[evGW0] 1T-HfS2 (P-3m1): calculated band gap = 2.45 eV [experiment: band gap 1.99 eV (1T, CdI2-type, 300 K, optical absorption)]
[r2SCAN+rVV10] Zn4GeTe5 (P3m1), (11-20) facet: specific surface energy = 0.44 J/m²
[DFT (r2SCAN)] OsC3O3F2 (P31): net magnetization = 0.00 μB per atom
[DFT (r2SCAN)] CaIrSi (Pnma): bulk modulus K = 125 GPa
[DFT (r2SCAN)] BaSrScGaSnO3 (P4/nmm), (102) facet: specific surface energy = 0.72 J/m²
[HSE06+D3] Au4PaSb3P8F48 (P-1): calculated band gap = 5.02 eV
[r2SCAN+U] Rb6MnW2O12 (C2/m): shear modulus G = 10 GPa, tensile modulus = 27 GPa
[DFT (r2SCAN)] Cs2TiGeO5 (R3): density = 3.77 g/cm³, ΔE vs. competing phases = 23 meV per atom, E_coh = 5.07 eV atom⁻¹
[DFT (r2SCAN)] MnFeSi2Te2 (C2/m): bulk modulus K = 83 GPa
[learned potential, on a structure that it relaxed and DFT didn't] Nb6O13 (C2/m), (001) facet, slab: large: MLIP adsorption energy of H (MLIP-relaxed structure, no DFT relaxation) = 0.98 eV
[DFT (r2SCAN)] Ag3AsO4 (P-43n): density = 6.64 g/cm³, ΔE vs. competing phases = 9 meV per atom, E_coh = 3.60 eV atom⁻¹ [experiment: density 6.657 g/cm³ (298 K)]
[DFT (r2SCAN)] GaTaN2 (R3m): net magnetization = 0.00 μB per atom